C15 NdPt2: theory against experiment

Lattice constant a
- lab: 7.694 Å (C15 Cu2Mg type)
- calculated, HSEsol: 7.672 Å
- calculated, PBE: 7.805 Å
- calculated, optB86b-vdW: 7.748 Å
- calculated, RPBE: 7.861 Å
- calculated, r2SCAN: 7.754 Å
- calculated, r2SCAN-L: 7.809 Å
- calculated, vdW-DF-cx: 7.71 Å
- calculated, PBE0: 7.741 Å
- calculated, HSE06: 7.738 Å
- calculated, LAK: 7.865 Å
- calculated, PBEsol: 7.661 Å
- calculated, LDA: 7.642 Å
- calculated, revPBE+D3: 7.684 Å
- calculated, HSE06+D3: 7.62 Å

Net moment
- lab: 0.703 μB (saturation moment per atom)
- calculated, MS-B86bl: 1.122 μB/atom
- calculated, r2SCAN: 1.167 μB/atom
- calculated, PBEsol: 1.098 μB/atom
- calculated, PBEsol+SOC: 1.085 μB/atom
- calculated, LDA: 1.112 μB/atom
- calculated, HSE06: 1.236 μB/atom

Formation energy
- lab: -293.8 kJ/mol, or -1.015 eV/atom (formation enthalpy, powder, direct synthesis calorimetry)
- calculated, vdW-DF-cx: -1.063 eV/atom
- calculated, HSE06, corrected for spin-orbit coupling: -1.143 eV/atom
- calculated, LDA: -1.061 eV/atom
- calculated, rev-vdW-DF2: -1.068 eV/atom
- calculated, PET-OMat (a learned potential that was trained on PBE), at its own relaxed structure and not DFT's: -1.049 eV/atom
- calculated, optB88-vdW: -1.089 eV/atom
- calculated, vdW-DF3-opt2: -1.071 eV/atom
- calculated, SCAN: -1.264 eV/atom
- calculated, optB86b-vdW: -1.068 eV/atom
- calculated, RPBE: -1.024 eV/atom
- calculated, r2SCAN+D3: -1.137 eV/atom
- calculated, MACE-MPA-0 (a learned potential that was trained on PBE), at its own relaxed structure and not DFT's: -1.056 eV/atom
- calculated, HSE06: -1.171 eV/atom
- calculated, r2SCAN: -1.138 eV/atom